Computed values

DFT (LDA) gives Zn3SSe2 (space group P-3m1, trigonal) a formation enthalpy of -0.49 eV atom⁻¹.

DFT (PBEsol) predicts that Co9Cu5 (space group P3m1, trigonal) (-2.4% isotropic strain within the (0001) plane) has an average DOS within approximately ±0.4 eV of the Fermi level of 0.879 states/eV per atom, a spin polarization near the Fermi level of -51.24 %, a largest local magnetic moment (spin contribution) of 1.622 Bohr magnetons, an E_strained − E_unstrained of 19.76 meV atom⁻¹ and a half-trace of the in-plane stress tensor (compression negative) of -12.84 GPa.

GFN1-xTB (tight binding) gives GaAl5P5Sb (space group Cm, monoclinic) a compression modulus of 70 GPa.

DFT (r2SCAN) gives Nb3W3C5 (space group Cm, monoclinic) (-1.6% isotropic strain within the (001) plane) an a-axis lattice constant of 5.316 Å, a b lattice parameter of 9.273 Å, a cell length c of 5.431 Å, a mass density of 11.72 g/cm^3, a mean nearest-neighbour (NN) spacing of 2.116 Å and a d_min(Nb–first shell) of 2.109 Å.

DFT (PBE) predicts that SrPbHfTiO6 (space group I-4, tetragonal) (+2% isotropic strain within the (100) plane) has an electron effective mass of 0.88 m₀.

DFT (r2SCAN) gives Nb3CoNi4Si4 (space group Pm) a computed VBM–CBM gap of 0.00 eV.

DFT (PBE) predicts that PbMgSSe (space group Pmm2, orthorhombic) has an aggregate shear-wave velocity VS of 1.961 km/s and an elastic-constant Debye temperature TD of 217.7 K.

DFT (r2SCAN) gives lanthanum monotelluride (space group Fm-3m, cubic) (in the InTe lattice) an average DOS within approximately ±0.2 eV of the Fermi level of 0.575 states/eV per atom and an average Fermi velocity of 7.658 10⁵ m/s.

DFT (PBEsol) predicts that TiGe2O6 (space group C2, monoclinic) (+2.25% isotropic strain within the (001) plane) has a computed VBM–CBM gap of 4.12 eV.

DFT (PBEsol) gives TaNb3N4 (space group P-6m2) (-0.75% uniaxial strain along [0001]) an average DOS within approximately ±0.2 eV of the Fermi level of 0.098 states/eV per atom, an E_strained − E_unstrained of 1.518 meV atom⁻¹ and a uniaxial stress (+ tensile, − compressive) of -5.867 GPa.

EAM (force field) gives Ni3Cu5 (space group Cm) (+2.25% biaxial strain in the (001) plane, other dimensions held) an E_strained − E_unstrained of 11.77 meV atom⁻¹ and a half-trace of the in-plane stress tensor (compression negative) of 6.912 GPa.

GFN1-xTB (tight binding) predicts that In8N7As (space group R3, rhombohedral) (remark: doubtful: it relaxed to a cell whose proportions differ from the given one's by over 8%) has an elastic stiffness c44 of 23.91 GPa, a Hill-averaged Poisson ratio of 0.351, a longitudinal wave velocity of the polycrystalline aggregate of 3.945 km/s, an aggregate shear-wave velocity VS of 1.891 km/s and an elastic-constant Debye temperature TD of 246.7 K.

DFT (PBEsol) gives HfZr3O8 (space group Pmm2, orthorhombic) (under +6.75% shear between [100] and [010]) an electron effective mass of 0.75 m₀.

GFN1-xTB (tight binding) predicts that Al5GaAs6 (space group P31m, trigonal) has an elastic stiffness c44 of 22.94 GPa, a Hill-averaged Poisson ratio of 0.309, a hardness (Vickers, empirical estimate) of 4.318 GPa, a longitudinal wave velocity of the polycrystalline aggregate of 5.020 km/s, an aggregate shear-wave velocity VS of 2.639 km/s and an elastic-constant Debye temperature TD of 313.3 K.

DFT (PBEsol) gives CoNi (space group P2/m, monoclinic) an a-axis lattice constant of 4.254 Å, a b lattice parameter of 2.437 Å, a cell length c of 8.110 Å, a mass density of 9.428 g/cm^3, a mean nearest-neighbour (NN) spacing of 2.432 Å and a conventional unit cell angle β of 99.71 deg.

PET-OMAD-S (machine-learned potential) gives a sheet of In3GaSe3S (-1.5% biaxial strain in its plane) an E_strained − E_unstrained of 3.561 meV atom⁻¹ and an average in-plane stress σ2D (+ tensile, − compressive) of -1.194 N/m.

vdW-DF-cx predicts that NiPS3 (space group C2/m) (+3% uniaxial strain along [100]) (remark: not the ground state; doubtful) has a mean atomic volume of 18.1 Å³ per atom.

HSE06@PBE gives Cs2Sn4Cl5Br5 (space group Cm) (+1.2% uniaxial strain along [100]) a computed VBM–CBM gap of 3.84 eV.

DFT (r2SCAN) gives CsLaFeTaO6 (space group F-43m) a magnetization M of 0.50 Bohr magnetons per atom.

In experiments on HfO2 (monoclinic, P21/c), the band gap is 5.7 eV. HSE03 gives tetragonal hafnium(IV) oxide a computed VBM–CBM gap of 6.04 eV.

As measured, PtSe2 (P-3m1) has a volume of 20.18 Å³/atom (diffraction). rev-vdW-DF2 gives sudovikovite (platinum(IV) selenide) a mean atomic volume of 20.5 Å³ per atom.

PET-OMat-S (machine-learned potential) predicts that Ba2ZrMnO6 (space group P4/mmm, tetragonal) (remark: without LO-TO splitting) has an ω_max(Γ) of 627 cm^-1.

DFT (LDA) gives SnMoSeTe3 (space group P3m1, trigonal) an average DOS within approximately ±0.2 eV of the Fermi level of 0.365 states/eV per atom.

DFT (PBEsol) gives Ge3Sn2C3 (space group P3m1) an average DOS within approximately ±0.2 eV of the Fermi level of 0.320 states/eV per atom.

DFT (PBE) gives alpha-sodium aluminum dioxide (space group R-3m, rhombohedral) (ε_[1-100] = +0.5%, uniaxial) an electron effective mass of 0.38 m₀.

DFT (r2SCAN) predicts that BaSrHf2O6 (space group Pmm2, orthorhombic) (+1% isotropic strain within the (100) plane) (remark: doubtful) has an electron effective mass of 0.50 m₀.

MACE-MPA-0 (machine-learned potential) predicts that CsCl-type LuCd (space group Pm-3m, cubic) has a mean atomic volume of 24.8 Å³ per atom.

MACE-MPA-0 (machine-learned potential) predicts that SrSn2Si2 (space group P-3m1) has a compression modulus of 43 GPa.

PET-OMat-S (machine-learned potential) predicts that AlGaMgO4 (space group R3m, rhombohedral) (under 9 GPa pressure) has a mean atomic volume of 10.1 Å³ per atom.

DFT (PBEsol) predicts that Mg2Hg4S3Te3 (space group P3m1, trigonal) has a mass density of 6.356 g/cm^3, a mean nearest-neighbour (NN) spacing of 2.607 Å, an a-axis lattice constant of 4.344 Å, a cell length c of 21.26 Å and an average distance from the Hg site to its 4 nearest neighbors of 2.698 Å.

DFT (PBEsol) predicts that titanium monoarsenide (space group P63/mmc, hexagonal) has a total density of states (TDOS) at EF of 0.910 states/eV per atom, a spin polarization near the Fermi level of 4.35 % and a largest local magnetic moment (spin contribution) of 0.224 Bohr magnetons.

revPBE+D3 predicts that BaAl2B2O7 (space group R32, rhombohedral) (under biaxial strain of +3% in the (0001) plane, other dimensions fixed) has an electron effective mass of 0.55 m₀.